DFT results

With PBEsol, we obtain for SrIr4P3 [P4/mmm] a mean atomic volume of 17 Å³ per atom.
With LDA, we obtain for krypton [P6_3/mmc] (+2% uniaxial strain along [1-100]) a mean atomic volume of 38 Å³ per atom.
With mBEEF, we obtain for LiAs3O8 [C2/m] (remark: doubtful: it relaxed to a cell whose proportions differ from the given one's by over 8%) a mean atomic volume of 13 Å³ per atom.
With r2SCAN, we obtain for MoW6 [C2/m] a mean atomic volume of 16 Å³ per atom.
With PET-OMat-S (machine-learned potential), we obtain for NiTlTe [C2/m] a mean atomic volume of 26 Å³ per atom.
With PBEsol, we obtain for MoFe5 [P-62m] a mean atomic volume of 11 Å³ per atom.
Calculations on KLaAs [Imm2] with r2SCAN yield a mean atomic volume of 32 Å³ per atom.
In experiments on CuSbS2 (Pnma), the volume is 20.69 Å³/atom (diffraction). Calculations on chalcostibite copper antimony disulfide [Pnma] with r2SCAN yield a mean atomic volume of 21 Å³ per atom.